{"compound": "C6H15ClN4O2", "space_group": "P1, #1", "experimental value": "volume 8.69 Å³/atom (293 K, diffraction)", "method": "r2SCAN+rVV10", "cell volume per atom [Å3/atom]": 8.3}
{"compound": "FrRbH2", "space_group": "P4/mmm, #123", "method": "r2SCAN+rVV10", "cell volume per atom [Å3/atom]": 30.2}
{"compound": "BaAg3Ga", "space_group": "Fmm2, #42", "method": "DFT (r2SCAN)", "cell volume per atom [Å3/atom]": 24.1}
{"compound": "Zr6CN", "space_group": "P-31c, #163", "method": "DFT (r2SCAN)", "cell volume per atom [Å3/atom]": 18.7}
{"compound": "La3Pd4P4", "space_group": "Immm, #71", "method": "DFT (r2SCAN)", "cell volume per atom [Å3/atom]": 19.6}
{"compound": "ScGeSbO6", "space_group": "P4_2nm, #102", "method": "DFT (r2SCAN)", "cell volume per atom [Å3/atom]": 10.9}
{"compound": "Hf3Ni2Pt2As4", "space_group": "Pm", "method": "DFT (r2SCAN)", "cell volume per atom [Å3/atom]": 17.0}
{"compound": "Ba4La2Cu2O9", "space_group": "P-4n2, #118", "method": "DFT (r2SCAN)", "cell volume per atom [Å3/atom]": 16.6}
{"compound": "Y4CuS3", "space_group": "Cmmm, #65", "method": "DFT (r2SCAN)", "cell volume per atom [Å3/atom]": 21.7}
{"compound": "Ti5Pd4Pt", "space_group": "P4/mmm, #123", "method": "DFT (r2SCAN)", "cell volume per atom [Å3/atom]": 15.4}
{"compound": "C15 NaPt2", "space_group": "Fd-3m, #227", "experimental value": "volume 17.45 Å³/atom (diffraction)", "method": "DFT (r2SCAN)", "cell volume per atom [Å3/atom]": 17.6}
{"compound": "TbCu4Al8", "space_group": "I4/mmm, #139", "method": "DFT (r2SCAN)", "cell volume per atom [Å3/atom]": 15.0}
{"compound": "PtCuAl4", "space_group": "P4/mmm", "method": "DFT (r2SCAN)", "cell volume per atom [Å3/atom]": 16.5}
{"compound": "Li8PoO6", "space_group": "R-3, #148", "method": "DFT (r2SCAN)", "cell volume per atom [Å3/atom]": 9.6}
{"compound": "Sc2TiNi4Si4", "space_group": "Immm, #71", "method": "DFT (r2SCAN)", "cell volume per atom [Å3/atom]": 13.7}
{"compound": "K2MnCr2Se6", "space_group": "C2/m, #12", "method": "r2SCAN+rVV10", "cell volume per atom [Å3/atom]": 24.5}